Computed values

crystal	symmetry	system	functional	result	lab value
tetragonal O₄PY	-	r2SCAN-optimized structure	B3LYP	calculated minimum direct energy gap 8.33 eV	band gap = 8.1 eV
phase II CsNO₃	-	-	PBEsol	V/N 17 A^3/atom	volume = 18.00 Å³/atom (diffraction)
rutile-type CoF₂	-	-	PBEsol	C33 206 GPa; C44 36.4 GPa; C66 84.9 GPa	-
Nd₁₀OSe₁₄	I4₁/acd	-	LAK	V/N 27 A^3/atom	volume = 25.10 Å³/atom (293 K, diffraction)